We ran GGA-PBE on MnLi2Ge2 (space group #74) and found that its maximum spin magnetic moment on a single atom is 3.230 μ_B.
We ran BLYP on AlB2-type VB2 (space group P6/mmm) (-1% biaxial strain in the (0001) plane) and found that its atomic volume is 8.1 Å3/atom. As measured, unstrained VB2 (P6/mmm) has a volume of 7.82 Å³/atom (diffraction).
When Hg5Se2Te3 (space group I-4m2) is calculated with RPBE, the wavenumber of the lowest-lying optical phonon at the Brillouin zone centre (negative if imaginary) is 20.42 cm⁻¹.
When Nb2TaCN2 (space group #187) ((0001) biaxial strain, ε = +1.5%) is calculated with GGA-PBEsol, the length of lattice vector a is 3.006 Å, the length of lattice vector c is 8.519 Å, the density is 10.13 g/cm^3, the average nearest-neighbor distance ⟨d_NN⟩ is 2.225 Å, the minimum distance from N to its nearest neighbors is 2.217 Å and the longest N–neighbour distance in the first coordination sphere is 2.277 Å.
When ordered PtS1.75Te0.25 (space group #160) is calculated with HSE06@PBE, the calculated smallest valence-to-conduction band gap at the same k-point is 1.507 eV.
We ran DFT-LDA on Zr3PbBa2O9 (space group #123) (remark: doubtful) and found that its hole effective mass (harmonic mean over directions) is 1.652 m_e.
We ran revPBE on an ultrathin sheet of bismuth trichloride (in-plane uniaxial ε = -0.8%, ⊥ shortest lattice translation) and found that its ionisation energy is 7.74 eV.
When Al3Ga5P4As4 (space group #160) (+2% biaxial strain in (10-10), no Poisson relaxation) is calculated with MACE-MPA-0 (machine-learned potential), the strain energy per atom is 9.918 meV per atom and the mean in-plane normal stress in the tension-positive convention is 3.419 GPa.
When ScAuCl4 (space group #12) (under 6 GPa) is calculated with PBE+D3(BJ), the longest Cl–neighbour distance in the first coordination sphere is 2.613 Å and the volumetric change is -20.25 %.
We ran DFT-LDA on B1 yttrium monoselenide and found that its formation enthalpy is -1.94 eV atom⁻¹.
We ran GGA-PBEsol on CsCl-type CsBr (space group Pm-3m) (+2.4% biaxial strain in the (110) plane) and found that its density is 4.475 g/cm^3, its average nearest-neighbor distance ⟨d_NN⟩ is 3.667 Å, its minimum distance from Br to its nearest neighbors is 3.667 Å, its longest Br–neighbour distance in the first coordination sphere is 3.766 Å and its strain along the (110) plane normal is -1.675 %. As measured, unstrained CsBr (cubic, Pm-3m) has a density of 4.44 g/cm³.
We ran PW91 on Zr2HfO6 (space group #5) (-2% axial strain in the [001] direction) (remark: doubtful) and found that its hole effective mass (harmonic mean over directions) is 2.167 m_e.